Crystal  Symmetry  System  Functional  Remark  Computed electronic band gap [eV]  observed
ScInO₃  R3c  -  DFT (PBEsol)  -  2.82  -
Cd₄Se₃Te  Cm  +3.38% shear strain between [010] and [100]  DFT (PBEsol)  -  0.25  -
AuAgIn₃  C2  -  DFT (PBEsol)  -  0.00  -
Ge₂PBr  -  atomically thin sheet, +1.2% uniaxial strain along a shortest lattice vector  DFT-LDA  -  0.98  -
GaAlNAs  P3m1  on the lattice of GaAlNP  HSE03  -  0.00  -
MgSr2TeO6  P4/mmm  -  DFT (PBEsol)  -  0.00  -
GaN  -  atomically thin sheet  PBE0@PBE  -  4.17  -
Ta2NbSe2Te4  Cm  -  PBE+D3(BJ)  -  0.00  -
WSe₂  -  atomically thin sheet  HSE03  -  0.00  -
MnCl₃  -  atomically thin sheet  r2SCAN meta-GGA  -  0.00  -
Li₆O₂ClBr  P4/mmm  +3.6% uniaxial strain along [001], other dimensions held  DFT-LDA  -  4.24  -
In₂GaAlSe₆  Cm  -  HSE06@PBE  -  0.98  -
Be₃MgO₄  I-42m  -  PBE0  -  8.46  -
wurtzite CdS  P6₃mc  -  DFT-LDA  -  1.03  band gap = 2.42 eV
PbS  Cmcm  -  vdW-DF2  -  1.25  PbS (Fm-3m): band gap = 0.41 eV (powder, diffuse reflectance)
MgCoO₂  P3m1  -  r2SCAN meta-GGA  not the ground state  1.07  -
Ge₈S₃Se₄Te  Pm  +3% shear strain between [001] and [010]  PBE0@PBE  -  1.63  -
Fe₂CoCu  P4/mmm  -  BLYP  -  0.00  -
CdZn₂O₃  Imm2  +3% biaxial strain in the (001) plane  DFT (PBEsol)  doubtful: the gap is so narrow that the bands may be crossed or inverted  0.02  -
In₂Te₃  -  atomically thin sheet, on the lattice of Sb2Te3  HSE06 hybrid DFT  -  1.40  -
CaPd₂P₂  I4/mmm  +2% biaxial strain in the (001) plane  DFT (PBEsol)  -  0.00  unstrained CaPd2P2 (ThCr2Si2 type, I4/mmm): band gap = 0 eV (a metal, no gap)
tetragonal YOF  -  -  WC  -  4.96  YOF (R-3m): band gap = 7.2 eV (powder)
Ga₄TeSe₂S  P3m1  -4.5% biaxial strain in the (0001) plane  HSE06 hybrid DFT  -  0.67  -
CdH2O2  -  sheet  MS2  -  2.57  -